DFT results

Q: What does DFT (PBE) give for TiVC2 (space group P4/mmm, No. 123)?
A: The DOS near EF (about ±0.2 eV) is 0.408 states/eV per atom and the avg. Fermi velocity vF is 4.480 10⁵ m/s.

Task: estimate the DFT (PBEsol) result for fluorite-type cobalt disilicide (space group Fm-3m, No. 225).
Answer: atomic volume 12.5 A^3/atom
Experimentally, CoSi2 (Fm-3m) has a volume of 12.87 Å³/atom (diffraction).

Q: What does DFT (r2SCAN) give for ZrTiN (space group Pmn2_1, No. 31)?
A: The DOS near EF (about ±0.2 eV) is 0.454 states/eV per atom, the Hill shear modulus is 101.7 GPa, the modulus of elasticity (Hill average) is 259.6 GPa, the direction-averaged Drude plasma frequency is 3.672 eV, the ρ × λ (directional average) is 14.75 10⁻¹⁶ Ω m² and the Hill-averaged Poisson ratio is 0.277.

Task: estimate the vdW-DF-C09 result for InBPSb (space group R3m, No. 160) ((0001) plane strained biaxially by -1.5%).
Answer: atomic volume 21.6 A^3/atom

Task: estimate the PET-OMAD-S (machine-learned potential) result for ordered Ga0.5Al0.5N (space group P-4m2, No. 115).
Answer: atomic volume 10.9 A^3/atom

Q: What does DFT (PBEsol) give for fcc vanadium dihydride?
A: The second-order elastic constant C44 is 100.6 GPa, the Hill-averaged Poisson ratio is 0.284, the polycrystalline longitudinal sound velocity is 8.094 km s⁻¹, the polycrystalline shear wave velocity is 4.445 km s⁻¹ and the θD^el is 810.8 K.

Task: estimate the PET-OMat-S (machine-learned potential) result for L10 AuCu (space group P4/mmm, No. 123) ((001) plane strained biaxially by +1%) (remark: without LO-TO splitting).
Answer: ω_max(Γ) 186 cm^-1

Q: What does EAM (force field) give for TaW3 (space group Pm-3m, No. 221) (remark: without LO-TO splitting)?
A: The ω_max(Γ) is 168 cm^-1.